DFT results

GW (G0W0 from PBEsol) predicts that KBiTi2O6 (P4/mmm) has a computed electronic band gap of 3.33 eV. As measured, K0.5Bi0.5TiO3 (alloy, P4mm) has an optical gap of 3.01 eV (ceramic, direct-gap Tauc plot, UV-visible Tauc plot).

PBE0+D3(BJ) gives orthorhombic Mg₃Cd₂O₅ (Immm) (+2% biaxial strain in the (001) plane) (remark: doubtful: the step to a band edge, which was taken from another method's bands, may not hold here) a computed electronic band gap of 3.54 eV.

HSE06@PBE predicts that hexagonal Zr₃Si₃N₈ (P6̄) has a computed electronic band gap of 3.31 eV.

optB88-vdW gives hexagonal NbMoSe₂Te₂ (P6̄m2) (-2% biaxial strain in the (0001) plane) a computed electronic band gap of 0.00 eV.

PBE gives Ge3Si5 (Amm2) (-2.4% uniaxial strain along [010]) a computed electronic band gap of 0.19 eV.

GW (G0W0 from PBE) predicts that cubic Be₂C (Fm3̄m) has a computed electronic band gap of 1.93 eV.

LAK gives orthorhombic CdCl₂ (Pnnm) a computed electronic band gap of 3.53 eV. In the lab, CdCl2 (R-3m) shows a band gap of 6.4 eV (single crystal, near-normal-incidence reflectance).

LAK predicts that tetragonal V₂RuFe (P4/mmm) (-1.6% biaxial strain in the (100) plane) (remark: doubtful) has a computed electronic band gap of 0.00 eV.

PBE+D3(BJ) predicts that orthorhombic Sb₄S₃Se₃ (Pmc2₁) (+3.6% uniaxial strain along [001], other dimensions held) has a computed electronic band gap of 0.85 eV. In the lab, Sb4S3Se3 (alloy, Pnma) shows a band gap of 1.33 eV (nanostructure, optical absorption).

GW (G0W0 from PBE) predicts that trigonal SiH (P3̄m1) (-3% biaxial strain in the (0001) plane, other dimensions held) has a computed electronic band gap of 2.95 eV.

PBE gives SrTiO3 (I4/mcm) (on the lattice of SrZrO3) a computed electronic band gap of 1.51 eV. In experiments on unstrained SrTiO3 (perovskite, I4/mcm), the band gap is 3.22 eV (single crystal, 8 K, photoluminescence).

PBEsol predicts that K2PdCl4 (P4/mmm) (+0.75% biaxial strain in the (001) plane) has a computed electronic band gap of 1.49 eV. As measured, unstrained K2PdCl4 (P4/mmm) has an optical gap of 1.83 eV (single crystal, 8 K, optical absorption).

PBEsol predicts that tetragonal YInN₂ (P4/mmm) (-2% uniaxial strain along [110]) has a computed electronic band gap of 0.00 eV.

PBEsol predicts that TaNbO5 (P2/m) has a computed electronic band gap of 1.74 eV.

HSE06@PBE predicts that rock-salt AlN (-3% biaxial strain in the (001) plane) has a computed electronic band gap of 5.76 eV. When unstrained AlN (2H, P63mc) is measured, the band gap is 6.2 eV (300 K).

rVV10 gives monoclinic WMoO₆ (Pm) (+1.5% biaxial strain in the (001) plane) a computed electronic band gap of 1.67 eV.

PBE gives a nanosheet of Mg₂SiSe₆S (+0.75% biaxial strain in its plane) (remark: doubtful: the cells may differ in a second way, such as a distortion that only some of them made, so their differences needn't come from the stated change) a computed electronic band gap of 0.82 eV.

HSE06@PBE gives orthorhombic SnGeSi₄ (Imm2) (+0.5% biaxial strain in the (001) plane) a computed electronic band gap of 0.81 eV.

HSE06 predicts that tetragonal Ba₂RuTiO₆ (P4/mmm) has a computed electronic band gap of 0.00 eV.

PBE gives InWO3 (Pm-3m) (+1.5% uniaxial strain along [001], other dimensions held) a computed electronic band gap of 0.00 eV.

PBE predicts that trigonal CSi₃ (P3m1) (+1% uniaxial strain along [0001]) has a computed electronic band gap of 0.00 eV.

LDA predicts that trigonal MgZn₇O₈ (P3m1) (-3% biaxial strain in the (0001) plane, other dimensions held) has a computed electronic band gap of 0.90 eV.

PBE predicts that rhombohedral AgPO₃ (R3m) has a computed electronic band gap of 1.50 eV.

GW (G0W0 from PBE) predicts that tetragonal PbTiO₃ (P4mm) (+3.6% biaxial strain in the (001) plane, other dimensions held) has a computed electronic band gap of 3.16 eV.

GW (G0W0 from PBE) gives trigonal InAl₂Sb₃ (P3m1) (+1% uniaxial strain along [0001]) (remark: doubtful: the step to a band edge, which was taken from another method's bands, may not hold here) a computed electronic band gap of 1.11 eV.

PBEsol predicts that CdZnSn2O6 (R3) (+3.38% shear strain between [1-100] and [0001]) has a computed electronic band gap of 1.28 eV.

HSEsol predicts that trigonal AlBN₂ (P3m1) (-1% uniaxial strain along [11-20]) has a computed electronic band gap of 5.27 eV.

LDA gives Zn2Cd3Sn3O8 (P4mm) a computed electronic band gap of 0.00 eV.

HSEsol predicts that tetragonal BaTiO₃ (+1.5% biaxial strain in the (100) plane, other dimensions held) has a computed electronic band gap of 3.23 eV. Experimentally, unstrained BaTiO3 (perovskite, P4mm) has a band gap of 3.3 eV (approximate).

B3PW91 gives monoclinic Zn₄S₃Te (Cm) (at 8 GPa) a computed electronic band gap of 2.31 eV.

PBEsol predicts that cubic Sn₄Ge₃C (P4̄3m) (+1.2% uniaxial strain along [111]) has a computed electronic band gap of 0.00 eV.

PBE gives trigonal TiO₂ (P3₁21) (-0.75% uniaxial strain along [0001]) a computed electronic band gap of 3.37 eV. Measurements on unstrained TiO2 (phase not stated) find a band gap of 3.2 eV (bulk).